Computed values

Formula & Space group & Case & expt. & Method & V/N [A^3/atom] \\
\hline
cubic Laves phase Cr$_{2}$Ta & - & - & Cr2Ta (P63/mmc): volume 14.11 Å³/atom (diffraction) & LDA & 13 \\
Zn4S3Se & Pmm2 & - & - & r2SCAN+D4 & 20 \\
Li3CeBi2 & P-3m1 & - & volume 23.63 Å³/atom (200 K, diffraction) & HSE06 & 24 \\
SrPtZn2Ga & Imm2 & - & - & HSE06 & 21 \\
MgCdS2 & I41/amd & - & - & AM05 & 19 \\
ordered Si$_{0.5}$Ge$_{0.5}$ & P6$_{3}$mc & - & - & PET-MAD-S 1.6 (machine-learned potential) & 21 \\
Zn$_{4}$HgCdS$_{2}$Te$_{4}$ & C222 & - & - & LDA & 26 \\
LiTl2AlF6 & Fm-3m & - & - & HSE06 & 14 \\
Tl$_{2}$LaAcSe$_{4}$ & P2/m & - & - & r²SCAN & 34 \\
Al$_{3}$Ga$_{2}$InN$_{6}$ & P3m1 & - & - & vdW-DF3-opt2 & 12 \\
ZnMoO4 & I41/a & at 4 GPa & ZnMoO4 (P-1) at ambient pressure: volume 14.27 Å³/atom (diffraction) & TM & 11 \\
Al$_{4}$Ga$_{2}$AsSb$_{5}$ & P3m1 & - & - & PET-OMat-S (machine-learned potential) & 29 \\
ZrPtCuAl & F-43m & - & - & HSE06 & 16 \\
AlIrRuTa & Pmmm & - & - & HSEsol & 14 \\
1T-HfS2 & P-3m1 & -0.75% biaxial strain in the (0001) plane & - & r2SCAN+D3(BJ) & 22 \\
PtV$_{2}$ & Fmmm & - & - & r2SCAN+rVV10 & 14 \\